PBE predicts that the (101) surface of CuO (space group P42/mmc) (5.1 Å film) has a calculated band gap of 0.0 eV.
r²SCAN gives a neutral hafnium-on-zirconium antisite in HfZrTi2N4 (space group Pmmm) (32-atom cell, from the pure elements) a formation energy of -0.1 eV.
AM05 gives As substituting for Se in Mg2CdSe2S (space group Cmc21) (25% As) a net spin moment of the cell of 1 μB and a largest spin moment on one atom of 0.321 μB.
PBE predicts that a neutral sulfur monovacancy (site 4 of 4) in KCrP2S7 (space group C2) (33-atom cell, from the pure elements) has a formation energy of 1.0 eV.
r²SCAN+D3(BJ) predicts that Pb substituting for Ga (site 2 of 2) in Ga3AlP4 (space group Amm2) (1 in 12) (remark: doubtful: it includes the strain energy of another functional's geometry) has a substitution energy of 2.4 eV.
PBE+D3(BJ) gives a two-dimensional crystal of α-stannous oxide (1 layer) a cleavage energy of 0.6 J/m².
LDA predicts that a two-dimensional crystal of Sn3Ge5S3Se5 (space group Pm) (1 layer) has a hole mass (harmonic mean over directions) of 0.273 m_e.
PBE predicts that the (0001) surface of HgSn3 (space group P63/mmc) (5.5 Å film) (remark: doubtful: it includes the strain energy of another functional's geometry) has a surface energy of 0.2 J/m².
PBE+D3(BJ) gives the defect stannite zinc gallium sulfide(101) surface (18.6 Å film) (remark: doubtful: it includes the strain energy of another functional's geometry) a surface energy of 0.8 J/m².
GFN1-xTB (tight binding) gives NbWSe4 (space group P-3m1) (remark: doubtful: it relaxed to a cell whose proportions differ from the given one's by over 8%) a density of states within about 0.4 eV of the Fermi level of 0.580 states/eV per atom.
PW91 predicts that B substituting for Si (next to 3 Si and 1 Sn) in Si3Ge2Sn (space group P3m1) (1 in 12) (remark: doubtful: it includes the strain energy of another functional's geometry) has a substitution energy of 0.7 eV.
Experiment gives ZrS3 (P21/m) a formation enthalpy of -619.8 kJ/mol (powder, assessed value from Chemical Thermodynamics of Zirconium). MACE-MPA-0+D3(BJ) (machine-learned potential) predicts that ZrS3 (zirconium trisulphide) (space group P2_1/m) has a formation energy of -1.4 eV per atom.
PBE0@PBE predicts that the HP3-silicon(IV) sulfide(110) surface (9.5 Å film) has a calculated band gap of 4.2 eV.
PET-OMat-S (machine-learned potential) gives the (11-20) surface of Zn5S4Se (space group R3m) (7.7 Å film) a surface energy of 0.3 J/m².
r²SCAN predicts that the (110) surface of V2MnFe (space group P4/mmm) (6.0 Å film) (remark: doubtful) has a work function of 4.5 eV.
PBEsol predicts that the W2GeSi3(010) surface (space group Amm2) (6.9 Å film) has a work function of 4.4 eV.
r²SCAN gives MnP-type chromium monophosphide a density of states within about 0.2 eV of the Fermi level of 0.776 states/eV per atom.
LDA gives a neutral Ti vacancy in TiSnS3Te (space group P3m1) (24-atom cell) a density of states within about 0.4 eV of the Fermi level of 0.199 states/eV per atom.
PBE gives Ni2GeSi (space group Pmc21) a volume of 13 Å³ per atom.
r²SCAN predicts that HfScW2VMo (space group Cm) has a mean distance from Mo to its 6 nearest neighbours of 2.647 Å and a mean distance from V to its 6 nearest neighbours of 2.651 Å.
SevenNet-0 (machine-learned potential) predicts that the hexagonal lanthanum(III) oxide(10-11) surface (space group P-3m1) (8.9 Å film) has a surface energy of 0.8 J/m².
PBE0@PBE gives the (010) surface of Li4AlTaO6 (space group Amm2) (5.2 Å film) a calculated band gap of 5.9 eV.
PBEsol gives a substitutional phosphorus impurity at the germanium site in Si4Ge3C (space group P-43m) (1 in 12) a lattice constant a of 5.233 Å, a mean distance from the doped site to its 4 nearest neighbours of 2.317 Å and a change in volume per atom of -0.886 %.
Measurements on HfO2 (phase not stated) find an electron affinity of 2.7 eV. PBEsol gives the monoclinic hafnium dioxide(010) surface (space group P2_1/c) (5.2 Å film) an electron affinity of 1.9 eV.